Within DFT (r2SCAN), trigonal In3PSb2 [P-3m1] is found to have a lattice parameter a of 4.072 Å and a cell parameter along the c axis of 10.71 Å.
cubic BaAuGa [P2_13] was studied in DFT (r2SCAN), where its lattice parameter a equals 6.971 Å, its volumetric mass density equals 7.921 g cm⁻³, its mean nearest-neighbor separation equals 2.795 Å and its shortest nearest-neighbor distance equals 2.521 Å. Measurements on it find a = 6.935 Å.
Within DFT (r2SCAN), Co_Hf in hexagonal Hf2S [P6_3/mmc] (1 in 16) is found to have a lattice parameter a of 3.365 Å, a cell parameter along the c axis of 11.79 Å, a mean dopant-site bond length (CN = 3) of 2.608 Å and a relative change in volume per atom of -0.602 %.
WPdNi4 [F-43m] was studied in DFT (r2SCAN), where its lattice parameter a equals 6.560 Å.
Within DFT (r2SCAN), Sn_As in tetragonal PdAsO4 [I4_1md] (1 in 6) is found to have a lattice parameter a of 6.512 Å, a cell parameter along the c axis of 6.014 Å, a mean dopant-site bond length (CN = 6) of 2.046 Å and a relative change in volume per atom of 0.906 %.
Within DFT (PBEsol), Zn_Ni (6-fold site) in cubic GdNi7O12 [Im-3] (1 in 14) is found to have a lattice parameter a of 7.134 Å, a mean dopant-site bond length (CN = 6) of 2.003 Å and a relative change in volume per atom of 1.218 %.
Ga_Sn in tetragonal Cs2SnCl3Br [I4mm] (1 in 5) was studied in DFT (r2SCAN), where its lattice parameter a equals 5.456 Å, its cell parameter along the c axis equals 17.80 Å, its mean dopant-site bond length (CN = 6) equals 2.646 Å and its relative change in volume per atom equals -3.371 %.
Within DFT (r2SCAN), tetragonal Be12Au [I4/mmm] is found to have a lattice parameter a of 7.321 Å and a cell parameter along the c axis of 4.261 Å.
Gd3AlO [C222] was studied in DFT (PBEsol), where its lattice parameter a equals 6.683 Å, its lattice constant b equals 6.686 Å and its cell parameter along the c axis equals 4.725 Å.
cubic IrCoGa2 [Fm-3m] was studied in DFT (PBEsol), where its lattice parameter a equals 5.891 Å.
Pb_As in tetragonal LiRaAgAs2 [I-4m2] (1 in 10) was studied in DFT (r2SCAN), where its lattice parameter a equals 4.715 Å, its cell parameter along the c axis equals 10.94 Å, its mean dopant-site bond length (CN = 5) equals 2.859 Å and its relative change in volume per atom equals 2.480 %.
tetragonal Cs2MnF2Cl4 [I4/mmm] was studied in hybrid DFT (HSE06), where its lattice parameter a equals 7.112 Å, its cell parameter along the c axis equals 10.38 Å, its volumetric mass density equals 3.165 g cm⁻³, its mean nearest-neighbor separation equals 2.420 Å and its shortest nearest-neighbor distance equals 1.793 Å.